Simulation summary

Ta4WMoC6 (P3m1, trigonal) by PBE -> volume 11 Å³ per atom
Na4TiP2O9 (Cmme, orthorhombic), -1% uniaxial strain along [001] by PBEsol -> volume 13 Å³ per atom
RuSi2 (Fm-3m, cubic) by LDA -> volume 15 Å³ per atom
HfSiO4 (Fmmm, orthorhombic), +2.4% biaxial strain in the (100) plane by PBEsol -> volume 24 Å³ per atom [experiment: unstrained HfSiO4 (I41/amd): volume 10.73 Å³/atom (diffraction)]
MnTe (P63/mmc), +3.6% biaxial strain in the (0001) plane by MACE-MPA-0 (machine-learned potential) -> volume 25 Å³ per atom [experiment: unstrained MnTe (Fm-3m): volume 26.73 Å³/atom (diffraction)]
CoVAsP (P3m1), at 1.5 GPa by r2SCAN -> volume 13 Å³ per atom
L12 FeNi3, -2% biaxial strain in the (001) plane by EAM (force field) -> volume 10 Å³ per atom [experiment: unstrained FeNi3 (Pm-3m): volume 11.14 Å³/atom (diffraction)]
LaCuOSe (P4/nmm, tetragonal) by BLYP -> volume 20 Å³ per atom [experiment: volume 18.19 Å³/atom (diffraction)]
wurtzite GeC (P63mc), started as wurtzite by r2SCAN -> volume 12 Å³ per atom
HfNiSi (F-43m, cubic) by PBEsol -> volume 16 Å³ per atom
Mg2PbP2 (P-4m2) by PBE -> volume 22 Å³ per atom
CaPbPI (Pmm2, orthorhombic) by PBE+D3(BJ) -> volume 40 Å³ per atom